* ordered Ga0.25Al0.75As (space group Cc): PBE0@PBE calculated E_g^dir 2.706 eV; vs measured: Ga0.25Al0.75As (alloy, F-43m): smallest direct gap 2.42 eV (300 K, Schottky barrier photoresponse)
* ZnO (space group F-43m), -1.5% biaxial strain in the (111) plane, other dimensions held: Tersoff (force field) softest optical mode frequency at q = 0 (negative if unstable) 686.5 cm⁻¹
* layered hexagonal ScN: MS2 mean atomic volume 13.4 Å³ per atom; vs measured: ScN (Fm-3m): volume 11.46 Å³/atom (diffraction)
* ZrPt3Se8 (space group P2/m), +0.8% biaxial strain in the (001) plane: DFT (LDA) density of states within about 0.4 eV of the Fermi energy 0.289 states/eV per atom